{"formula": "Rb3AuC4N4", "sg": "R3c", "xc": "HSE06", "ΔE_f [eV/atom]": -0.17}
{"formula": "CdMg2O8Pt2Zn", "sg": "Imm2, no. 44", "xc": "GGA-PBEsol", "remark": "without LO-TO splitting", "ω_max(Γ) [cm^-1]": 669}
{"formula": "HfRhPtAu", "sg": "Pmmm", "xc": "HSE06", "elastic-constant Debye temperature T_D [K]": 328.8}
{"formula": "Ca2Ni3P4", "sg": "P-4m2", "xc": "GGA-PBEsol", "electronic density of states near the Fermi level (within about 0.2 eV) [states/eV per atom]": 0.444, "arithmetic mean of the Voigt and Reuss shear moduli [GPa]": 74.66, "Young's modulus (Voigt–Reuss–Hill average) [GPa]": 185.6, "C11 [GPa]": 219.0, "C12 [GPa]": 54.91, "C13 [GPa]": 79.85}
{"formula": "1T-HfSe2", "case": "+4.5% [1-100]/[0001] shear strain", "xc": "LDA", "remark": "without LO-TO splitting", "ω_max(Γ) [cm^-1]": 221}
{"formula": "ScAgAl", "sg": "P-6m2", "xc": "GGA-PBEsol", "remark": "doubtful", "phonon-limited basal-plane resistivity at 300 K [uOhm cm]": 34.41, "ρ_ph(300 K) along c [uOhm cm]": 28.04, "λ_ep": 0.857}
{"formula": "CoGe2Hf", "sg": "P4/nmm, no. 129", "case": "(110) biaxial strain, ε = +1.5%", "xc": "r²SCAN", "electronic density of states near the Fermi level (within about 0.2 eV) [states/eV per atom]": 0.430, "E_strained − E_unstrained [meV atom⁻¹]": 6.548, "average in-plane normal stress (+ tensile, − compressive) [GPa]": 4.361}
{"formula": "AgPdSn", "sg": "Amm2, no. 38", "case": "with the lattice vectors of AgInSn", "xc": "HISS", "calculated bandgap energy [eV]": 0.00}
{"formula": "MgO4Sc2", "sg": "R3m, no. 160", "xc": "GGA-PBEsol", "isotropically averaged refractive index n(λ → ∞)": 2.019, "Δn (n_e − n_o)": -0.087}
{"formula": "BaMnSi", "sg": "P4/nmm, no. 129", "xc": "rVV10", "electronic density of states near the Fermi level (within about 0.2 eV) [states/eV per atom]": 0.784, "spin polarization P close to the Fermi level [%]": -32.35, "arithmetic mean of the Voigt and Reuss shear moduli [GPa]": 14.83, "Young's modulus (Voigt–Reuss–Hill average) [GPa]": 38.13, "C11 [GPa]": 69.23, "C12 [GPa]": 19.02}
{"formula": "Mg5S2Te3", "sg": "I-4m2", "xc": "rMS-RPBEl", "volume per atom [A^3/atom]": 29.8}
{"formula": "Ag5Cr", "sg": "Cmmm, no. 65", "xc": "WC", "remark": "doubtful: it includes the strain energy of another functional's geometry", "ΔE_f [eV/atom]": 0.17}
{"formula": "AgBiF4", "sg": "I41/amd", "case": "+2.4% biaxial strain in the (001) plane", "xc": "CAM-B3LYP", "calculated bandgap energy [eV]": 8.18}
{"formula": "La3P4Y", "sg": "Pm-3m, no. 221", "xc": "GGA-PBEsol", "ΔE_f [eV/atom]": -1.56}
{"formula": "CaIr2Zr", "sg": "P4/mmm, no. 123", "case": "(001) biaxial strain, ε = -4.5%", "xc": "SOGGA", "calculated bandgap energy [eV]": 0.00}
{"formula": "CuMoTiZr", "sg": "F-43m, no. 216", "xc": "EAM (force field)", "lowest optical phonon frequency at Γ (imaginary shown as negative) [cm^-1]": 195.0}
{"formula": "Sr5CaAg4In2", "sg": "C2/m", "xc": "GGA-PBEsol", "lowest optical phonon frequency at Γ (imaginary shown as negative) [cm^-1]": -30.28}
{"formula": "GeSi6C", "sg": "R3m", "xc": "r²SCAN", "volume per atom [A^3/atom]": 18.1}
{"formula": "Cd2Zn3S3Te2", "sg": "Cm", "xc": "HSE06", "calculated bandgap energy [eV]": 1.46}
{"formula": "Al3BrHg3I2S3", "sg": "P31m, no. 157", "xc": "GGA-PBEsol", "volume per atom [A^3/atom]": 28.0}
{"formula": "Br3IO4Sc4", "sg": "Cm, no. 8", "xc": "MACE-MPA-0+D3(BJ) (machine-learned potential)", "maximum zone-centre phonon frequency ω_max of the modelled cell [cm^-1]": 572.5}
{"formula": "HfMgNi4", "sg": "F-43m, no. 216", "xc": "GGA-PBEsol", "volume per atom [A^3/atom]": 12.8}
{"formula": "CaGeO8Sr5", "sg": "Immm, no. 71", "xc": "vdW-DF", "electron band mass [m₀]": 0.44}
{"formula": "Ga4InMgSe8", "sg": "F-43m, no. 216", "xc": "HSE06", "lowest optical phonon frequency at Γ (imaginary shown as negative) [cm^-1]": 49.40}
{"formula": "Cd2STe", "sg": "P3m1, no. 156", "xc": "HSE06", "volume per atom [A^3/atom]": 30.2}
{"formula": "GeSe2Si3Te2Zr4", "sg": "Fmm2, no. 42", "xc": "GGA-PBEsol", "volume per atom [A^3/atom]": 19.6}
{"formula": "Ba3CaTa2O9", "sg": "P-3m1", "xc": "r²SCAN", "calculated minimum direct energy gap [eV]": 4.013}
{"formula": "BaHN", "sg": "Pnma", "xc": "GW (G0W0 from PBE)", "calculated bandgap energy [eV]": 2.33}
{"formula": "D019 Fe3Ga", "sg": "P6_3/mmc, no. 194", "case": "(10-10) biaxial strain, ε = +1.6%", "xc": "PET-OMat-S (machine-learned potential)", "volume per atom [A^3/atom]": 12.4, "observed": "unstrained Fe3Ga (Pm-3m): volume 12.67 Å³/atom (diffraction)"}
{"formula": "Fe2O5Sr3", "sg": "Immm, no. 71", "case": "at 2 GPa", "xc": "SevenNet-l3i5 (machine-learned potential)", "volume per atom [A^3/atom]": 14.7}
{"formula": "TiCoGe", "sg": "P-62m", "case": "+3.6% biaxial strain in the (0001) plane", "xc": "LDA", "magnetic moment [μB per atom]": 0.20}
{"formula": "NbRh5", "sg": "Cmmm, no. 65", "case": "(001) biaxial strain, ε = +1.2%", "xc": "r²SCAN", "lattice parameter along the a axis [angstrom]": 3.896, "cell parameter along the b axis [angstrom]": 11.64, "lattice parameter c [angstrom]": 3.821, "crystal density [g/cm3]": 11.64, "mean nearest-neighbour distance [angstrom]": 2.706, "distance from niobium to the closest atom in its first coordination shell [angstrom]": 2.716}